Calculated properties

Calculations on C24H22N2O4 in P-1, triclinic with PBEsol+D3 yield a calculated electronic band gap of 1.4 eV.
With r2SCAN, we obtain for 2H-BaNiO3 in P63/mmc a volume of 13 A^3/atom. As measured, it has a volume of 13.20 Å³/atom (diffraction).
Calculations on Br1 F2 I3 K2 in I4mm, tetragonal with r2SCAN yield a density of 3.707 g/cm³, a mean distance to the closest neighbouring atom of 2.578 Å, a cell parameter a of 5.733 Å, a cell length c of 15.72 Å and an average K-site bond length (4 nearest neighbors) of 2.881 Å.
Calculations on Co2 Ga2 Hf1 Ir2 Mn1 in P-4m2, tetragonal with LDA (remark: doubtful: the result may have an error that comes from the set-up or the analysis) yield a magnetocrystalline anisotropy per atom (positive favours an easy axis over an easy plane) of 0.003 meV/atom and a magnetocrystalline anisotropy constant K (K > 0 for an easy axis) of 0.040 MJ/m³.
With HSE06, we obtain for delafossite CuFeO2 in R-3m a calculated electronic band gap of 1.4 eV. When it is measured, the band gap is 1.15 eV (optical).
With PBEsol, we obtain for H6 Mg1 Sn1 in R-3, rhombohedral (remark: doubtful) an ε_∞ (isotropic average) of 5.296 and a long-wavelength index of refraction (isotropic average) of 2.301.
With WC, we obtain for BaCuSb in P63/mmc a calculated electronic band gap of 0.0 eV.
Calculations on CoAl2 in Fddd with PBEsol yield a volume of 14 A^3/atom.
Calculations on Al1 Cs1 Se2 in C2/c, monoclinic with PBEsol yield an isotropic aggregate V_S of 1.369 km/s and a Θ_D (elastic) of 141.4 K.
With LDA, we obtain for Sr2ZrAu3Sb4 in P-4m2 an E_form of -0.6 eV/atom.
Calculations on Cs1 O4 Rb2 Tc1 in I-42m, tetragonal with PBEsol yield a bulk elastic modulus of 30 GPa.
With PBEsol, we obtain for U2Ni2In in P4/mbm (+2.4% biaxial strain in the (001) plane) a calculated electronic band gap of 0.0 eV.
Calculations on TaIrSi in Pnma with r2SCAN yield a bulk elastic modulus of 279 GPa.
With rVV10, we obtain for C14N2H6SeS in P1, triclinic an electron band mass of 0.47 m_e.
With rev-vdW-DF2, we obtain for Bi1 Sb5 Se6 Te3 in P3m1, trigonal a calculated electronic band gap of 0.2 eV.
Calculations on Ag1 Co2 in I4/mcm, tetragonal with HSE06 yield a DOS near E_F (about ±0.2 eV) of 0.398 states/eV per atom, a spin polarization near the Fermi level of -33.79 % and a highest spin moment of any atom of 2.161 Bohr magnetons.
Calculations on Hg2 Te3 Zn1 in I4/mmm, tetragonal with PBEsol yield an E_form of -0.1 eV/atom.
With r2SCAN, we obtain for Ba2TlSbO6 in Fm-3m (-3% biaxial strain in the (001) plane) an energy relative to the unstrained structure of 23.97 meV/atom and a direction-averaged in-plane stress σ_ip (positive for tension) of -9.090 GPa.
With HSE03, we obtain for Ge2 Ru1 V5 in P-4m2, tetragonal a DOS near E_F (about ±0.2 eV) of 0.420 states/eV per atom.
Calculations on Cs4IrS4 in C2/m with PBEsol (remark: not the ground state) yield a volume of 34 A^3/atom.
With WC, we obtain for MoO3 in P6/mmm a DOS near E_F (about ±0.2 eV) of 0.166 states/eV per atom and an average electron speed at the Fermi level of 6.314 10⁵ m/s.
With r²SCAN50, we obtain for As1 Ca1 Na1 in F-43m, cubic (lattice fixed to that of NaCaP) an onset energy of strong light absorption (abs. coeff. 10/μm) of 4.928 eV, a 589 nm reflectivity of 13.45 %, a real refractive index (589 nm) of 2.158, an imaginary part of the refractive index at 589 nm of 0.000, a real refractive index (193 nm) of 3.108 and an imaginary part of the refractive index at 193 nm of 1.150.
With HSE06+D3, we obtain for tetragonal bismuth(III) oxybromide an onset energy of strong light absorption (abs. coeff. 10/μm) of 4.409 eV, a 589 nm reflectivity of 17.10 %, a real refractive index (589 nm) of 2.410, an imaginary part of the refractive index at 589 nm of 0.000, a real refractive index (193 nm) of 2.478 and an imaginary part of the refractive index at 193 nm of 2.183. As measured, BiOBr (layered BiOBr, P4/nmm) has a refractive index of 2.2 (nanostructure, at 1550 nm, in the basal plane, spectral ellipsometry).
With r2SCAN, we obtain for LaAuPb in P63mc a cell parameter a of 4.875 Å, a cell length c of 7.972 Å, a density of 10.99 g/cm³, a mean distance to the closest neighbouring atom of 3.000 Å, a shortest Au nearest-neighbour distance of 2.919 Å and a d_max from Au to its first coordination shell of 3.215 Å.